Computed values

As measured, BaZrO3 (Pm-3m) has a volume of 14.73 Å³/atom (diffraction). We ran PBEsol on cubic BaZrO3 and found that its volume is 15 Å³ per atom. Experimentally, In (I4/mmm) has a volume of 25.49 Å³/atom (diffraction). When In (Im-3m) is calculated with r²SCAN, the volume is 26 Å³ per atom. When Ge3Si2C (Imm2) is calculated with MACE-MPA-0 (machine-learned potential) (remark: doubtful: it relaxed to a cell whose proportions differ from the given one's by over 8%), the volume is 18 Å³ per atom. When NbAlN2 (niobium aluminum nitride) (P-3m1) ((0001) in-plane biaxial strain of -2.4%) is calculated with LDA, the volume is 9 Å³ per atom. When Ca2TiTaO6 (calcium titanium tantalum oxide) (P4/mmm) is calculated with MACE-MPA-0 (machine-learned potential), the volume is 12 Å³ per atom. We ran PBE on PdPt5GeSi5 (Pm) and found that its volume is 15 Å³ per atom. We ran PET-OMat-S (machine-learned potential) on Fe11Ni (P-6m2) and found that its volume is 10 Å³ per atom. When SiGe15 (P3m1) is calculated with GFN1-xTB (tight binding), the volume is 24 Å³ per atom. When GeSn5 (I-4m2) (at 1 GPa) is calculated with MACE-MPA-0 (machine-learned potential), the volume is 33 Å³ per atom. We ran PBE on BeNi (Pm-3m) and found that its volume is 9 Å³ per atom. When Y2ScInN4 (R-3m) (+2% biaxial strain in the (10-10) plane) is calculated with PET-MAD-S 1.6+D3(BJ) (machine-learned potential), the volume is 13 Å³ per atom. We ran LDA on GaInNSb (P4/mmm) and found that its volume is 18 Å³ per atom. Measurements on unstrained Te (P3121) find a volume of 33.99 Å³/atom (diffraction). We ran PET-MAD-S 1.6+D3(BJ) (machine-learned potential) on trigonal Te (P3221) (+0.8% biaxial strain in the (0001) plane) and found that its volume is 35 Å³ per atom. As measured, unstrained RbYS2 (R-3m) has a volume of 26.95 Å³/atom (302 K, diffraction). When RbYS2 (rubidium yttrium sulfide) (R-3m) ((11-20) in-plane biaxial strain of +2%) is calculated with PET-OMAD-S (machine-learned potential), the volume is 27 Å³ per atom. Experimentally, CoAs2 (P21/c) has a volume of 15.42 Å³/atom (diffraction). We ran PBEsol on CoAs2 (cobalt arsenide) (Pnnm) and found that its volume is 15 Å³ per atom. When MoSSe (Cm) is calculated with PBE+D3(BJ), the volume is 19 Å³ per atom. In the lab, Mg3Sb2 (P-3m1) shows a volume of 26.18 Å³/atom (diffraction). We ran BLYP+D3(BJ) on Mg3Sb2 (magnesium antimonide) (P-3m1) and found that its volume is 25 Å³ per atom. We ran WC on Al2PAs (R3m) ((0001) in-plane biaxial strain of -1.2%) and found that its volume is 21 Å³ per atom. When NbCrSe2 (niobium chromium selenide) (P-6m2) is calculated with MACE-MPA-0 (machine-learned potential) (remark: not the ground state), the volume is 22 Å³ per atom. When Ni3Ga intermetallic (Pm-3m) is calculated with MACE-MPA-0 (machine-learned potential), the volume is 11 Å³ per atom. When MgScInC (magnesium scandium indium carbide) (P-6m2) is calculated with PBEsol, the volume is 18 Å³ per atom. When InGa3N4 (indium gallium nitride) (P3m1) ((0001) in-plane biaxial strain of -0.5%) is calculated with GFN1-xTB (tight binding), the volume is 14 Å³ per atom. When Zr3WMo2N6 (zirconium tungsten molybdenum nitride) (P3m1) (at 20 GPa) is calculated with PET-MAD-S 1.6 (machine-learned potential), the volume is 10 Å³ per atom. When MgZnO2 (magnesium zinc oxide) (R-3m) (uniaxial strain ε = -2.25% along [0001]) is calculated with PET-OMat-S+D3(BJ) (machine-learned potential), the volume is 10 Å³ per atom. When Al4P3Sb (R3m) (uniaxial strain ε = -2% along [0001]) is calculated with PBE, the volume is 23 Å³ per atom. When PdFe intermetallic (R-3m) is calculated with EAM (force field), the volume is 13 Å³ per atom. We ran PBE on NiAl7 intermetallic (P-6m2) and found that its volume is 16 Å³ per atom. Measurements on La2Si2O7 (P-1) find a volume of 13.17 Å³/atom (diffraction). We ran r²SCAN on La2Si2O7 (P21/m) and found that its volume is 15 Å³ per atom. Experiment gives ZrN (Fm-3m) a volume of 11.99 Å³/atom (diffraction). We ran PBEsol on ZrN (zirconium nitride) (F-43m) and found that its volume is 15 Å³ per atom. When SrCaTi2O6 (Imm2) is calculated with SevenNet-0 (machine-learned potential), the volume is 12 Å³ per atom. We ran PET-OMat-S+D3(BJ) (machine-learned potential) on ZrSnS3Se (P3m1) and found that its volume is 23 Å³ per atom. We ran PET-MAD-S 1.6 (machine-learned potential) on HfMoC2 (P4/mmm) and found that its volume is 11 Å³ per atom.